Computed values

DFT (LDA) predicts that a neutral Zn interstitial in Mg2CdZn2O5 (space group R3m) (30-atom cell) has a calculated widest gap near the Fermi level of 0.552 eV and a calculated gap between filled and empty levels of 0.552 eV. DFT-r2SCAN gives ordered Zr0.5Ti0.5Se2 (space group P2/m) a density of states within about 0.2 eV of the Fermi level of 0.129 states/eV per atom. PW91 predicts that a sheet of MoS2 has a calculated band gap of 1.7 eV. DFT-r2SCAN gives the (11-20) face of InKS2 (space group R-3m) (7.8 Å film) a calculated band gap of 3.0 eV. r²SCAN+rVV10 predicts that CuVO4 (space group Imma) (remark: doubtful: the average over energy may be far from the value at the Fermi level itself, and can even change the other way) has a density of states within about 0.4 eV of the Fermi level of 0.166 states/eV per atom. DFT-PBE predicts that monoclinic YLiO2 (space group P21/c) has a calculated band gap of 4.4 eV. PW91 predicts that a neutral Ga vacancy (site 3 of 3) in Ga3AlO6 (space group R3) (40-atom cell, from the pure elements) (remark: doubtful: it includes the strain energy of another functional's geometry) has a formation energy of 9.0 eV. DFT (LDA) gives a neutral Mg vacancy defect (12-fold site) in Mg2Ca (space group P63/mmc) (36-atom cell) a density of states within about 0.4 eV of the Fermi level of 0.695 states/eV per atom. vdW-DF-cx predicts that β-zirconium chloronitride has a hole mass (harmonic mean over directions) of 0.987 m_e. DFT-PBE predicts that Sn4NiCo2Au (space group P2/m) (remark: doubtful: it includes the strain energy of another functional's geometry) has a formation energy of -0.1 eV per atom. DFT-PBEsol gives a (010)-oriented slab of KO3Cl (about 11 Å thick, with S for the outermost O) an ionization energy of 6.3 eV. PBE+D3(BJ) predicts that InGa2Se2S (space group Cm) has a lattice constant a of 16.20 Å, a lattice constant b of 3.798 Å, a lattice constant c of 11.84 Å, a density of 4.898 g/cm³, a mean distance to the nearest neighbour of 2.442 Å and a β of the conventional cell of 124.3 °. vdW-DF gives the (100) face of ordered Mg0.2Cd0.8Se0.4Te0.6 (space group I-4m2) (6.7 Å film) an ionization energy of 5.2 eV. In the lab, the (110) surface of InP (F-43m) shows an ionisation energy of 5.69 eV ((110) face, photoelectric threshold). HSE06@PBE gives the (110) face of zinc-blende indium(III) phosphide (space group F-43m) (8.3 Å film) an ionization energy of 5.6 eV. In experiments on TaNO (P21/c), the volume is 10.66 Å³/atom (diffraction). DFT-PBE gives β-TaNO a volume of 11 Å³ per atom. DFT-PBE predicts that VWSi4 (space group P-1) has a volume of 13 Å³ per atom.